Calculated properties

Crystal, Symmetry, System, Method, Remark, Result, observed
orthorhombic MnNiPdPt, #47, at 4 GPa, PBE, -, lattice constant a 3.683 Å; lattice constant b 3.827 Å; lattice constant c 3.860 Å; density 12.67 g/cm³; mean distance to the nearest neighbour 2.656 Å; shortest distance from Pt to its first shell of neighbours 2.656 Å, -
orthorhombic HfO4Si, #51, -, PET-OMAD-S (machine-learned potential), -, volume 22.7 Å³/atom, HfO4Si (I41/amd): volume = 10.73 Å³/atom (diffraction)
rhombohedral F3Ga, #167, -, PBE, -, volume 12.5 Å³/atom, "volume = 11.77 Å³/atom (293 K, diffraction)"
orthorhombic ordered Ni2Ge0.5Si0.5, #59, -1.6% uniaxial strain along [010], PBE, -, volume 11.4 Å³/atom, -
ordered Zr0.5Ti0.5S3, -, nanosheet, HSE06, -, calculated band gap 1.49 eV, -
trigonal BrPb2Sb, #156, +1.5% biaxial strain in the (0001) plane, LDA, -, calculated band gap 0.36 eV, -
trigonal ordered Hf0.5Zr1.5NbN3, #156, +1% biaxial strain in the (0001) plane, PBEsol, -, lattice constant a 3.210 Å; lattice constant c 15.33 Å; density 8.759 g/cm³; mean distance to the nearest neighbour 2.241 Å; shortest distance from Hf to its first shell of neighbours 2.240 Å; longest distance from Hf to its first shell of neighbours 2.241 Å, -
Sb2SeTe2, -, "nanosheet, +4% biaxial strain in its plane", r2SCAN+D4, -, ionization energy 5.21 eV, -
NaCl-type SeSn, -, -, r2SCAN, -, longitudinal speed of sound in a polycrystal 4.011 km/s; transverse speed of sound in a polycrystal 2.315 km/s; elastic Debye temperature 254.4 K, "SeSn (Pnma): transverse speed of sound = 1250 m/s (ultrasonic pulse echo); SeSn (orthorhombic distorted rock salt, Pnma): Debye temperature = 188 K (300 K); SeSn (α, Pnma): longitudinal speed of sound = 2717 m/s"
Ta2GeSi3, Amm2, -, PBEsol, -, volume 14.8 Å³/atom, -
ordered InSe0.5S0.5, -, nanosheet, PBE, -, calculated band gap 1.48 eV, -
triclinic AgAuF6Mn2, #2, -, PBE+U, -, largest spin moment on one atom 4.670 μB, -
trigonal C2HfSi, #156, P3m1 order with 38% unlike pairs, MACE-MPA-0 (machine-learned potential), -, volume 13.3 Å³/atom, -
tetragonal GaGeInS4, #119, -, r2SCAN, -, calculated band gap 0.00 eV, -
monoclinic Ag2Au3In2Sn3, #6, at 3 GPa, r2SCAN, -, lattice constant a 5.743 Å; lattice constant b 4.005 Å; lattice constant c 9.932 Å; density 10.61 g/cm³; mean distance to the nearest neighbour 2.832 Å; shortest distance from Sn to its first shell of neighbours 2.769 Å, -
tetragonal O2Zr, #137, -1.2% biaxial strain in the (001) plane, PBEsol, -, calculated band gap 4.12 eV, "unstrained O2Zr (tetragonal, P42/nmc): band gap = 5.8 eV"
monoclinic ordered Cd0.5Zn0.5WO4, #3, -, PBE, doubtful, hole mass (harmonic mean over directions) 1.240 m_e, -
cubic AsB, -, -, r2SCAN+rVV10, -, hole mass (harmonic mean over directions) 0.218 m_e, -
monoclinic ordered Si0.5Ge2.5N4, #6, "+3% biaxial strain in the (001) plane, other dimensions held", PBE, doubtful, hole mass (harmonic mean over directions) 1.403 m_e; energy relative to the unstrained cell 27.98 meV/atom, -
tetragonal CN5Nb5Ti, #99, -, PET-OMat-S (machine-learned potential), -, formation energy -1.01 eV/atom, -
cubic IrPtSi, #216, -, PBEsol, -, formation energy -0.69 eV/atom, -
A15 V3Ge, Pm-3n, -, PET-OMAD-S (machine-learned potential), -, lowest optical phonon at the zone centre (negative if imaginary) 136.5 cm⁻¹, -
monoclinic AlInO3, #8, -1.5% uniaxial strain along [001], PW91, -, mean electron effective mass 0.25 m_e, -
In2GaAlO6, R3, +1.2% biaxial strain in the (0001) plane, HSE06@PBE, -, calculated smallest direct gap 3.809 eV, -